Computed values

Ga4NAs3 (space group Cm), at 10 GPa by r2SCAN → a-axis length 12.23 Å, cell parameter along the b axis 3.695 Å, cell length c 6.399 Å, crystal density 6.053 g/cm^3, avg. NN distance rNN 2.148 Å, minimum first-shell distance around As 2.301 Å
InB3P3As (space group Cm) by PET-OMat-S (machine-learned potential) → volume 15.6 Å3/atom
In4NP2As (space group Pm), (100) biaxial strain, ε = -1% by PBEsol → strain energy Es 2.255 meV atom⁻¹, mean in-plane stress (negative in compression) -1.496 GPa
C16H8N2 (space group P-1), at 1 GPa by r2SCAN+D4 → calculated band gap 1.43 eV
B2 LuZn (space group Pm-3m), (001) biaxial strain, ε = -1.6% by r2SCAN → crystal density 9.747 g/cm^3, avg. NN distance rNN 2.986 Å, minimum first-shell distance around Zn 2.986 Å, maximum first-shell Zn–neighbour separation r_max 2.986 Å, relative change in the (001) interplanar spacing 1.496 %
NaBaTiBiO6 (space group F-43m), -0.5% biaxial strain in the (001) plane by SCAN+rVV10 → volume 13.1 Å3/atom
YCoIn5 (space group P4/mmm) by PBEsol → reflectance at 589 nm 64.56 %, optical constant n at 589 nm 3.989, Im(ñ) at 589 nm 4.487, optical constant n at 193 nm 0.769, Im(ñ) at 193 nm 2.275
Ti5Ru3Ga2 (space group P3m1) by PBEsol → density of states N(E) averaged over approximately EF ± 0.2 eV 0.865 states/eV per atom
SrCu2Se4 (space group I41/a) by vdW-DF-cx → calculated band gap 0.00 eV
CaPdAgSn2 (space group C2) by r2SCAN → crystal density 6.845 g/cm^3, avg. NN distance rNN 2.792 Å, a-axis length 6.280 Å, cell parameter along the b axis 21.32 Å, cell length c 5.972 Å, lattice parameter β (conventional cell) 116.5 deg
tetragonal SrSnO3 (space group I4/mcm), at 3 GPa by r2SCAN → volume 13.1 Å3/atom [expt.: SrSnO3 (Pnma) at ambient pressure: volume 13.07 Å³/atom (diffraction)]
CHN5O3 (space group Cc), -2.4% strain along [001], no Poisson relaxation by mTASK (remark: doubtful) → harmonic mean of the directional hole effective masses 5.194 m0